[DFT (LDA)] Al4GaAs5 (Imm2), uniaxial strain ∥ [001]: +1%: lattice constant a = 3.978 Å, lattice constant b = 19.87 Å, lattice constant c = 5.690 Å, density = 4.077 g/cm³, mean distance to the nearest neighbour = 2.443 Å, shortest distance from Al to its first shell of neighbours = 2.446 Å
[PBEsol+D3(BJ)] AlB5N6 (P-62m), uniaxial strain ∥ [1-100]: -1.5%: calculated band gap = 3.8 eV
[DFT-PBEsol] Chevrel-phase PbMo6S8, (0001) plane strained biaxially by +3%: energy relative to the unstrained cell = 12.43 meV/atom, mean in-plane stress, positive in tension = 3.429 GPa
[MACE-MPA-0+D3(BJ) (machine-learned potential)] NbTaAg2O6 (R-3) (remark: without LO-TO splitting): highest zone-center phonon frequency = 886 cm⁻¹
[SevenNet-0 (machine-learned potential)] Pd5AuSn2 (Amm2), at 4 GPa: volume = 17 Å³ per atom
[PET-OMat-S (machine-learned potential)] A-type Sc2O3: volume = 11 Å³ per atom [experimental value: Sc2O3 (Ia-3): volume 11.80 Å³/atom (diffraction)]
[DFT-PBE] Hf2ZrTiN4 (Cm): density of states within about 0.2 eV of the Fermi level = 0.357 states/eV per atom
[AM05] LiAg6Cd (P4/mmm): volume = 17 Å³ per atom
[rigid-ion Morse (force field)] Ti2SrBaO6 (Cm), sheared by +1.5% between the [100] and [010] axes (remark: doubtful): energy relative to the unstrained cell = 0.477 meV/atom, shear stress = 0.805 GPa
[DFT (LDA)] ScGe2SbTe5 (P3m1), (0001) plane strained biaxially by +0.75%: mean electron effective mass = 0.27 electron masses
[DFT-PBEsol] B2 HfRu (Pm-3m): density of states within about 0.2 eV of the Fermi level = 0.228 states/eV per atom, mean Fermi velocity = 7.347 10⁵ m/s, shear modulus (Hill average) = 105.0 GPa, Young's modulus (Hill average) = 271.3 GPa, elastic constant C11 = 406.5 GPa, elastic constant C12 = 121.7 GPa
[DFT (r2SCAN)] Hg2Mg4SeSTe4 (C2): formation energy = -0.8 eV per atom
[HSE06@PBE] TaY3O7 (Cmme): calculated band gap = 3.6 eV
[DFT (LDA)] 2H-WSe2: lowest optical phonon at the zone centre (negative if imaginary) = 24.69 cm⁻¹, mean electronic relative permittivity = 12.90, long-wavelength refractive index (mean over directions) = 3.591 [experimental value: refractive index 4.5]
[DFT-PBE] Li4HgGeO4 (C2/m): density of states within about 0.2 eV of the Fermi level = 0.163 states/eV per atom
[DFT-PBE] ZnMg3O4 (Pm-3m): volume = 10 Å³ per atom
[DFT (r2SCAN)] GaAl2ScO6 (R3), sheared by +3.38% between the [1-100] and [0001] axes: calculated smallest direct gap = 5.228 eV
[PBE+U] FeHfLaKO6 (F-43m): net magnetic moment = 0.4 μB per atom
[DFT-PBE] Ni3PtSi4 (Pm), sheared by +2.25% between the [100] and [010] axes: density of states within about 0.2 eV of the Fermi level = 0.303 states/eV per atom, energy relative to the unstrained cell = 2.121 meV/atom, shear stress = 2.352 GPa
[PBE0] cubic AlN (F-43m), uniaxial strain ∥ [111]: +1.6%: calculated smallest direct gap = 6.269 eV [experimental value: AlN (F-43m): smallest direct gap 5.93 eV (film, spectroscopic ellipsometry)]
[HSE06@PBE] GaAlIn2O6 (Cm): calculated band gap = 3.3 eV
[PBE+D3(BJ)] InGaPSb (R3m): volume = 27 Å³ per atom
[DFT (LDA)] delta2-MoN, uniaxially strained by +2% along [1-100], zero transverse strain (remark: doubtful): energy relative to the unstrained cell = 7.065 meV/atom
[WC] Sn2V3Nb3 (R32), (0001) plane strained biaxially by +0.8%: density of states within about 0.2 eV of the Fermi level = 1.318 states/eV per atom, energy relative to the unstrained cell = 1.023 meV/atom, mean in-plane stress, positive in tension = 1.518 GPa
[DFT-PBEsol] Zr2InC MAX phase (P63/mmc) (remark: doubtful: it includes the strain energy of another functional's geometry): formation energy = -0.8 eV per atom
[DFT-PBEsol] MoW2TaN4 (P-3m1): volume = 10 Å³ per atom
[DFT-PBEsol] fcc Ni: density of states within about 0.2 eV of the Fermi level = 1.649 states/eV per atom, mean Fermi velocity = 2.857 10⁵ m/s, spin polarisation near the Fermi level = -79.51 %, largest spin moment on one atom = 0.628 μB, energy relative to the bcc structure = -102.1 meV/atom [experimental value: ordered moment 0.6 μB (for Ni, reduced to saturation at 0 K)]
[DFT-PBE] GaP (R-3m): energy relative to the Pa-3 structure = -36.76 meV/atom
[DFT-PBE] AlY3O6 (Cm): mean electron effective mass = 0.45 electron masses
[DFT-PBE] body-centered tetragonal ZnO (remark: doubtful): mean electronic relative permittivity = 5.210, long-wavelength refractive index (mean over directions) = 2.283 [experimental value: ZnO (2H, P63mc): electronic permittivity 3.72; ZnO (P63mc): refractive index 2.1 (at 450 nm)]
[DFT-PBE] Mg4STe3 (P-4m2): lowest optical phonon at the zone centre (negative if imaginary) = 45.98 cm⁻¹, mean electronic relative permittivity = 5.285, long-wavelength refractive index (mean over directions) = 2.299, birefringence (extraordinary less ordinary index) = 0.017
[PET-OMat-S (machine-learned potential)] AuCuO2 (R-3m), under an applied pressure of 8 GPa: volume = 12 Å³ per atom